First-principles data

RbMgBO3 (space group P6_3/mmc) by r²SCAN+rVV10 => hole eff. mass (directional harmonic avg.) 1.441 mₑ
SrSc2TiO6 (space group Pmc21) by r²SCAN (remark: doubtful) => hole eff. mass (directional harmonic avg.) 2.245 mₑ
Cu2GaAlO4 (space group C2/m) by PBEsol (remark: doubtful) => hole eff. mass (directional harmonic avg.) 1.844 mₑ
Sc2SSeTe (space group R3m) by LDA => hole eff. mass (directional harmonic avg.) 0.235 mₑ
ZnSnO2 (space group P4mm) by LDA (remark: doubtful) => hole eff. mass (directional harmonic avg.) 1.042 mₑ
SnHfSi2O8 (space group Cmmm) by PBEsol => hole eff. mass (directional harmonic avg.) 1.550 mₑ
GeSi2 (space group Imma), at 1.5 GPa by GFN1-xTB (tight binding) (remark: doubtful: the gap is so narrow that the bands may be inverted) => hole eff. mass (directional harmonic avg.) 0.214 mₑ
MgPbO2 (space group P4mm) by rev-vdW-DF2 => hole eff. mass (directional harmonic avg.) 1.371 mₑ
GaIn3O6 (space group Pm), +3% uniaxial strain along [100] by optB88-vdW (remark: doubtful) => hole eff. mass (directional harmonic avg.) 2.023 mₑ
La2Mn2O7 (space group Fd-3m), on the lattice of Y2Mn2O7 by PBEsol => hole eff. mass (directional harmonic avg.) 2.160 mₑ, G_Hill 99.78 GPa, Hill-averaged Young's modulus 268.6 GPa, single-crystal elastic constant C11 388.9 GPa, single-crystal elastic constant C12 240.7 GPa, single-crystal elastic constant C44 121.8 GPa
zincblende CdTe (space group F-43m) by PBE => hole eff. mass (directional harmonic avg.) 0.139 mₑ; vs experimental value: hole mass = 0.72 mₑ (of the heavy hole)
Ba3ZrTi2O9 (space group Cmm2), +1.6% biaxial strain in the (100) plane by PBEsol (remark: doubtful) => hole eff. mass (directional harmonic avg.) 1.255 mₑ
ScYN2 (space group C2/m) by mBJ => hole eff. mass (directional harmonic avg.) 0.409 mₑ
AlBN2 (space group P3m1), +1.5% biaxial strain in the (0001) plane by r²SCAN => hole eff. mass (directional harmonic avg.) 0.823 mₑ, E_strained − E_unstrained 6.918 meV/atom, half-trace of the in-plane stress tensor (compression negative) 8.796 GPa
Pb2HfTiO6 (space group P4mm) by PBEsol+U => hole eff. mass (directional harmonic avg.) 0.524 mₑ, G_Hill 46.67 GPa, Hill-averaged Young's modulus 124.5 GPa, single-crystal elastic constant C11 261.4 GPa, single-crystal elastic constant C12 88.05 GPa
SnGeSi10 (space group Cm), +1.2% biaxial strain in the (001) plane by PBEsol (remark: doubtful: the gap is so narrow that the bands may be inverted) => hole eff. mass (directional harmonic avg.) 0.189 mₑ
In2Ga3P5 (space group R3m), -1.5% biaxial strain in the (0001) plane by PBEsol => hole eff. mass (directional harmonic avg.) 0.198 mₑ, E_strained − E_unstrained 5.218 meV/atom, half-trace of the in-plane stress tensor (compression negative) -2.538 GPa
HfZrO4 (space group P-4m2) by PBEsol (remark: doubtful) => hole eff. mass (directional harmonic avg.) 1.583 mₑ
MgCd5S3Se3 (space group Pm) by PBEsol => hole eff. mass (directional harmonic avg.) 0.267 mₑ
YSc2In2N5 (space group R3m) by r²SCAN => hole eff. mass (directional harmonic avg.) 0.429 mₑ
Sc2In2GaN5 (space group R3m) by BLYP (remark: doubtful) => hole eff. mass (directional harmonic avg.) 0.669 mₑ
MgSn2ZnO4 (space group P4/nmm) by r²SCAN+SOC => hole eff. mass (directional harmonic avg.) 0.679 mₑ
GaNbO4 (space group C2/m) by PBEsol (remark: doubtful) => hole eff. mass (directional harmonic avg.) 2.375 mₑ
Y2In3AlN6 (space group Cm) by LDA (remark: doubtful) => hole eff. mass (directional harmonic avg.) 0.727 mₑ